DFT results

InS (indium monosulfide) [P-3m1] by r2SCAN+rVV10 -> B0 30 GPa
AuGe5Te4 [R-3m] by r²SCAN -> B0 57 GPa
CuGe2P3 [Cc] by r²SCAN -> B0 90 GPa [observed: CuGe2P3 (alloy, F-43m): bulk modulus 86.7 GPa]
AlCo3Fe2 [I4/mmm] by r²SCAN -> B0 206 GPa
ZrBeB [P63/mmc] by r²SCAN -> B0 177 GPa
Bi2SiO5 (bismuth metasilicate) [Cmc21] by r2SCAN+rVV10 -> B0 87 GPa [observed: Bi2SiO5 (monoclinic ferroelectric, Cc): bulk modulus 69 GPa (300 K, high-pressure synchrotron powder XRD)]
Bi8Ni5Th6 [I-4] by r²SCAN -> B0 95 GPa
HgGaAlSiAs4 [P-421m] by r2SCAN+rVV10 -> B0 74 GPa
Sn2Ra [P-3m1] by r²SCAN -> B0 35 GPa
Nd2Ti2O7 [P21] by r2SCAN+U -> B0 163 GPa
Pb5MoNb2Te2 [P4/mmm] by r2SCAN+rVV10 -> B0 47 GPa
Ba2RuC18H18Cl6 [P-1] by r2SCAN+rVV10 -> B0 45 GPa